compound; symmetry; case; theory; formation energy [eV per atom]; experimental value
In3AsTe3; No. 25; -; r²SCAN; -0.42; -
CaTaN2; Fd-3m; -; r²SCAN; -1.42; CaTaN2 (R-3m): formation enthalpy -643.7 kJ/mol (powder, high-temperature oxide melt drop solution calorimetry)
LiGaTiGeO6; Cm; -; r²SCAN; -2.41; -
MgCuF4; No. 65; -; r2SCAN+U; -2.83; -
WBaNF5; No. 33; -; HSE; -2.77; -
TaMg3O2N2; No. 166; -; r²SCAN; -2.13; -
gallium tantalate; No. 65; treated as non-magnetic; r²SCAN; -2.62; -
CoLiCs2H6; No. 164; -; r2SCAN+rVV10; -0.39; -
aluminum nitride; No. 184; -; HSEsol; -1.38; AlN (P63mc): formation enthalpy -76.5 kcal/mol (298 K)
Mg3PN; No. 148; -; HSE06+D3; -0.76; -
AlZnCuAgSe4; No. 82; -; r2SCAN+rVV10; -0.55; -
La2Zr2O5S2; I4/mmm; -; r²SCAN; -3.41; -